At the DFT (r2SCAN) level, Hf$_3$Zr$_4$Zn [P$\bar{6}$m2] shows a volume of 21.9 Å³/atom.
At the DFT (r2SCAN) level, Ba$_3$W$_2$O$_9$ [R$\bar{3}$m] shows a volume of 14.2 Å³/atom. Experiment gives Ba3W2O9 (R-3c) a volume of 14.77 Å³/atom (diffraction).
At the DFT (r2SCAN) level, CoMoN$_2$ [R3m] shows a volume of 9.5 Å³/atom.
According to hybrid DFT (HSE06), CuAlSi2As4 [Pc] has a volume of 21.2 Å³/atom.
At the DFT (r2SCAN) level, CaPb$_4$(PO$_4$)$_3$(OH) [P3] shows a volume of 13.9 Å³/atom.
According to DFT (r2SCAN), YThCu$_4$ [Imm2] has a volume of 18.4 Å³/atom.
At the DFT (r2SCAN) level, CaBi [P6$_3$/mmc] shows a volume of 34.8 Å³/atom.
At the DFT (r2SCAN) level, Sc3HgC [Pm-3m] shows a volume of 18.4 Å³/atom.